At the GGA-PBEsol level, Ta3W2Mo (space group P2/m, monoclinic) shows a V/N of 16.5 Å³ per atom.

At the MACE-MPA-0 (machine-learned potential) level, MgZrRh (space group P4/nmm, tetragonal) shows a V/N of 18.3 Å³ per atom.

According to PET-OMat-S (machine-learned potential), MgIr3 (space group Imm2, orthorhombic) ((001) in-plane biaxial strain of -1.5%) has a minimum optical phonon frequency ω_min at the Γ point (imaginary modes negative) of 118.2 cm⁻¹.

At the r²SCAN level, InAl5GaP4Sb3 (space group Cm, monoclinic) shows a me* of 0.33 m₀.

According to vdW-DF-C09, Ba4PCl5 (space group Immm, orthorhombic) has a calculated minimum direct band gap of 1.705 eV.

At the DFT-LDA level, Ti2MoCu (space group Fm-3m) shows a formation energy from the elements of -0.15 eV/atom.

At the r²SCAN+D4 level, GaS (space group R3m) shows a V/N of 21.6 Å³ per atom. In experiments on GaS (P63/mmc), the volume is 21.57 Å³/atom (diffraction).

At the GGA-PBEsol level, CrCuTe4 (space group P2/m, monoclinic) ((100) in-plane biaxial strain of +3%) shows a density of states within about 0.2 eV of the Fermi energy of 0.406 states/eV per atom, a spin polarization near the Fermi level of -32.02 %, a maximum site-projected spin moment of 2.767 μB, an E(ε) − E(0) of 11.38 meV per atom and a mean in-plane normal stress in the tension-positive convention of 2.359 GPa.

According to HSE, SiGe (space group P3m1) (at 4.5 GPa) has a V/N of 20.4 Å³ per atom.

According to GFN1-xTB (tight binding), η-Ti3N2 (space group R-3m) (at 5 GPa) has a minimum optical phonon frequency ω_min at the Γ point (imaginary modes negative) of 150.1 cm⁻¹.

At the optB88-vdW level, NiCuSb2 (space group P-3m1, trigonal) ((11-20) in-plane biaxial strain of +2%) shows a density of states within about 0.2 eV of the Fermi energy of 0.382 states/eV per atom and a mean magnitude of the group velocity on the Fermi surface of 7.287 10⁵ m/s.

According to PBEsol+SOC, B20 CrGe (space group P213) has a density of states within about 0.2 eV of the Fermi energy of 0.972 states/eV per atom, a maximum site-projected spin moment of 0.771 μB and a largest single-atom μ_orb (magnitude) of 0.007 μB.